Computed values

According to DFT-HSE06, LiCl in P63mc has an E_form of -1.97 eV per atom. Measurements on LiCl (Fm-3m) find a formation enthalpy of -408.5 kJ/mol (compiled standard enthalpy).
At the DFT-HSE06 level, tetragonal LuBiO4 in P4/nbm shows an E_form of -1.97 eV per atom.
According to DFT-PBEsol, hexagonal YAuSi in P63mc has an E_form of -0.91 eV per atom.
At the r2SCAN+rVV10 level, Mg3HgTe4 in I-42m shows an E_form of -0.80 eV per atom.
At the r2SCAN+rVV10 level, orthorhombic WRu2 in Cmcm shows an E_form of 0.06 eV per atom.
According to DFT-r2SCAN, Ti4Ga5Al in P4/m has an E_form of -0.50 eV per atom.
At the DFT-r2SCAN level, trigonal LiTaTeO6 in P-31c shows an E_form of -2.10 eV per atom.
According to DFT-r2SCAN, cubic Tb6ErTe8 in Fm-3m has an E_form of -1.63 eV per atom.
At the DFT-r2SCAN level, monoclinic Y4Ga2O9 in P21/c shows an E_form of -3.28 eV per atom.
According to DFT-r2SCAN, orthorhombic Y4C5 in Pbam has an E_form of -0.47 eV per atom.
According to r2SCAN+rVV10, monoclinic ZnSb2F8 in C2/m has an E_form of -2.52 eV per atom.
According to DFT-r2SCAN, orthorhombic neptunium in Pnma has an E_form of 0.00 eV per atom.
According to r2SCAN+U, monoclinic Li3NiFe4O8 in C2/m has an E_form of -1.77 eV per atom.
According to vdW-DF-cx, SbTe2 in P-3m1 has an E_form of -0.04 eV per atom.
According to DFT-r2SCAN, monoclinic LiSc3S4 in C2/m has an E_form of -2.09 eV per atom.
According to DFT-r2SCAN, cubic ZrOSe in P213 has an E_form of -2.63 eV per atom.
According to DFT-r2SCAN, orthorhombic LiTbO2 in Pnma has an E_form of -3.17 eV per atom.
According to r2SCAN+rVV10, gamma-cesium lead triiodide in Pnma has an E_form of -1.17 eV per atom. As measured, it has a formation enthalpy of -538.9 kJ/mol, or -1.117 eV/atom (solution calorimetry in DMSO).
At the DFT-r2SCAN level, hexagonal BaAu2Cd3 in P6/mmm shows an E_form of -0.45 eV per atom.
At the DFT-HSE06 level, rhombohedral BaAl2O(BO3)2 in R32 shows an E_form of -2.96 eV per atom.
According to r2SCAN+rVV10, monoclinic RbBa2P5O15 in Pc has an E_form of -2.71 eV per atom.
According to r2SCAN+rVV10, half-Heusler YNiBi has an E_form of -0.77 eV per atom.
At the DFT-r2SCAN level, tetragonal Na2Mg5Ga3 in I4/mmm shows an E_form of -0.09 eV per atom.
At the DFT-r2SCAN level, Cu2Al2Te3S in C2 shows an E_form of -0.53 eV per atom.